DFT-HSE06 predicts that PbHfO3 (Pbam) has a theoretical bandgap of 3.82 eV. Experimentally, it has a band gap of 3.4 eV (perovskite, optical measurement).
DFT-r2SCAN predicts that MgPdAu₄Zn₄ (#166) has a theoretical density of 12.57 g/cm³, an energy relative to competing phases of 14 meV per atom, a cohesion energy of 2.91 eV/atom and a density of states at the Fermi level of 0.27 per eV per atom.